Calculated properties

## TiNb2RuN4 (Pmm2)
rVV10 results
volume: 11 Å³ per atom

## Cr3Si-type trimolybdenum silicide
DFT-PBEsol results
formation energy: -0.4 eV per atom
experiment: formation enthalpy -125.2 kJ/mol (298 K, combustion calorimetry)

## Sc4AsSe3 (Cmmm, No. 65)
DFT (LDA) results
density of states within about 0.2 eV of the Fermi level: 0.463 states/eV per atom

## L12 VNi3
DFT-PBEsol results
elastic Debye temperature: 514.7 K

## Cu3Ag (P-6m2, No. 187)
TM results
remark: doubtful: the cell isn't fully relaxed
volume: 13 Å³ per atom

## InAu5Al (P4/mmm)
DFT-r2SCAN results
density of states within about 0.2 eV of the Fermi level: 0.277 states/eV per atom

## CsRbK2Au2P2 (Pm, No. 6)
DFT-PBEsol results
remark: doubtful
static dielectric constant: 14

## CdAl4As4S (R3m, No. 160), biaxial ε_∥ = -0.5%, (10-10) plane
SevenNet-l3i5 (machine-learned potential) results
energy relative to the unstrained cell: 0.412 meV/atom
mean in-plane stress, positive in tension: -0.551 GPa

## β-Si3N4 (P63/m), +0.5% biaxial strain in the (0001) plane
DFT-HSE06 results
calculated band gap: 5.9 eV
experiment: unstrained Si3N4 (amorphous): band gap 5.0 eV (approximate value)

## WRu2Zn (Fm-3m)
revTPSS results
volume: 14 Å³ per atom

## MgLiCuSnSe4 (I-4, No. 82)
DFT-HSE06 results
volume: 25 Å³ per atom

## Rb2KTlCl4 (P2/m, No. 10)
DFT (LDA) results
remark: without LO-TO splitting
highest zone-center phonon frequency: 165 cm⁻¹

## copper molybdate-III, biaxial ε_∥ = -3%, (010) plane
HSE12 results
remark: not the ground state
calculated band gap: 3.6 eV

## Fr2MoOBr5 (I4mm, No. 107)
DFT-PBEsol results
bulk modulus: 10 GPa

## CuPbAsO4 (P-1, No. 2)
DFT-r2SCAN results
calculated band gap: 2.2 eV

## AuO2F6 (P-1), at 1 GPa
vdW-DF-C09 results
volume: 12 Å³ per atom
experiment: AuO2F6 (P-1) at ambient pressure: volume 13.27 Å³/atom (diffraction)